When GeTa2 [Pnma, No. 62] is calculated with r²SCAN+SOC, the N(E) within ~0.4 eV of EF is 0.318 states/eV per atom.
We ran GGA-PBEsol on Ag4Cu5(001) surface [P-1, No. 2] (17.5 Å thick film) and found that its surface energy σ is 1.30 J m⁻².
When the (110) surface of In2TeS [Pmn21] (6.3 Å film) is calculated with HSE06 (remark: doubtful), the calculated bandgap energy is 2.03 eV.
When Br3CsMn (P63/mmc) is measured, the ordered moment is 3.3 μB (for Mn, neutron diffraction). When Br3CsMn [P63/mmc, No. 194] is calculated with Hartree-Fock (remark: not the ground state), the maximum local spin moment is 4.801 Bohr magnetons.
When AgAlSc [P-62c, No. 190] is calculated with GGA-PBEsol, the N(E) within ~0.4 eV of EF is 0.503 states/eV per atom.
We ran r²SCAN on a neutral aluminum-site vacancy (site 4 of 4) in Al4Ga2N3P3 [Cm, No. 8] (48-site supercell) and found that its maximum atomic displacement in the host lattice is 0.544 Å.
We ran LDA on MgPb4S2Se3(11-20) surface [R3m, No. 160] (4.2 Å thick film) (remark: doubtful: the cells may differ in a second way, such as a distortion that only some of them made, so their differences needn't come from the stated change) and found that its CBM depth below vacuum is 3.36 eV.
When MoN2Zn(11-20) surface [P63/mmc, No. 194] (5.8 Å thick film) is calculated with HISS, the calculated smallest direct gap is 1.094 eV.
We ran GGA-PBEsol on B4CrMo4Ni3 [Aem2, No. 39] and found that its formation enthalpy is -0.27 eV/atom.
When Ag2GeS3 [P21/c] is calculated with GGA-PBEsol, the electron effective mass m* is 0.16 m0.
When Cd2PbSTe2(11-20) surface [P3m1, No. 156] (7.0 Å thick film) is calculated with HSE06, the calculated smallest direct gap is 2.389 eV.
We ran r²SCAN+rVV10 on Ba2O7V2(110) surface [C2/m, No. 12] (12.3 Å thick film) and found that its CBM depth below vacuum is 2.24 eV.
We ran r²SCAN+rVV10 on tin at the tantalum position in Si2Ta [P3112, No. 151] (1 out of 9) (remark: doubtful: it includes the strain energy of another functional's geometry) and found that its energy of substitution is 5.62 eV.
We ran rev-vdW-DF2 on Al4CuRu(100) surface [P4/nbm, No. 125] (11.9 Å thick film) (remark: doubtful) and found that its N(E) within ~0.2 eV of EF is 0.412 states/eV per atom.
When a neutral iron-site vacancy in Al3CaFe2 [Cmcm, No. 63] (24-site supercell) is calculated with WC, the N(E) within ~0.4 eV of EF is 0.753 states/eV per atom, the electron spin polarization in an energy window around EF is -26.54 %, the total spin moment ms of the cell is 10.16 Bohr magnetons and the maximum local spin moment is 1.634 Bohr magnetons.
When hafnium at the vanadium position in V3W5 [Im-3m, No. 229] (1 out of 12) is calculated with r²SCAN, the N(E) within ~0.4 eV of EF is 0.671 states/eV per atom.
When the (010) surface of Ag2Cr2SiS6 [C2/m] (15.4 Å film) is calculated with PET-OMat-S (machine-learned potential) (remark: not the ground state), the surface energy σ is 0.56 J m⁻².
Experiment gives AuO2Rb (Cmcm) a volume of 20.89 Å³/atom (diffraction). When AuO2Rb [P21/m, No. 11] is calculated with MACE-MPA-0 (machine-learned potential), the V/N is 23.3 Å^3/atom.
When lead at the indium position (site 1 of 5) in As5Ga2In5P2 [Cm, No. 8] (1 out of 20) is calculated with r²SCAN (remark: doubtful), the total spin moment ms of the cell is 0.333 Bohr magnetons and the maximum local spin moment is 0.042 Bohr magnetons.
We ran MACE-MPA-0 (machine-learned potential) on Al2AsGa3InSb5 [P1, No. 1] and found that its V/N is 29.6 Å^3/atom.
When NdNi2Sb2 [P4/nmm] is calculated with HSE06, the N(E) within ~0.2 eV of EF is 1.007 states/eV per atom, the electron spin polarization in an energy window around EF is 61.91 % and the maximum local spin moment is 3.442 Bohr magnetons.
When AgBaCuSb2 [P4/nmm, No. 129] is calculated with r²SCAN, the V/N is 25.2 Å^3/atom.
When TiWO4 [Pnc2] is calculated with r²SCAN, the calculated bandgap energy is 0.00 eV.
We ran DSH on chlorine at the oxygen position in melilite-type Ge2MnOS6Sr2 (1 out of 4) (remark: not the ground state) and found that its total spin moment ms of the cell is 19 Bohr magnetons and its maximum local spin moment is 4.547 Bohr magnetons.
When a neutral vanadium-site vacancy (next to 8 V) in D03 AlV3 (32-atom supercell, V-rich conditions) is calculated with LDA, the formation energy is 1.69 eV.
We ran GGA-PBEsol on a neutral gallium-site vacancy (site 1 of 2) in AlBGa2P4 [P3m1, No. 156] (32-site supercell) and found that its maximum local spin moment is 0.323 Bohr magnetons.
When beta-SiZr(100) surface (5.6 Å thick film) is calculated with r²SCAN, the N(E) within ~0.2 eV of EF is 0.674 states/eV per atom.
We ran GGA-PBEsol on Bi substituting for As in La2Pt3As [Fmmm] (1 in 6) and found that its energy of substitution is 1.50 eV.
We ran r²SCAN+D3(BJ) on a neutral boron-site vacancy in B3Ca4LiN6 [Im-3m, No. 229] (28-atom simulation cell, with respect to the elemental phases) (remark: doubtful: it includes the strain energy of another functional's geometry) and found that its formation energy is 5.26 eV.
We ran HISS on Ge2IrNi3 [Pmc21, No. 26] and found that its N(E) within ~0.4 eV of EF is 0.215 states/eV per atom.
When BaPt2SrTe2 [Imm2, No. 44] is calculated with PET-MAD-S 1.6+D3(BJ) (machine-learned potential), the Hill shear modulus is 27.78 GPa, the isotropic Young's modulus in the Voigt–Reuss–Hill (VRH) scheme is 72.95 GPa, the Γ-point frequency of the computational cell's topmost phonon branch is 187.3 cm-1, the E_mix (ref. BaPtTe and SrPtTe, both P63/mmc) is 10.24 meV atom⁻¹, the Voigt-Reuss-Hill Poisson ratio ν_VRH is 0.313 and the aggregate compressional wave velocity VP is 3.411 km/s.
When a neutral Ca vacancy in BaCaMg [I4mm] (27-atom cell, from the pure elements) is calculated with GGA-PBEsol, the formation energy is 1.17 eV.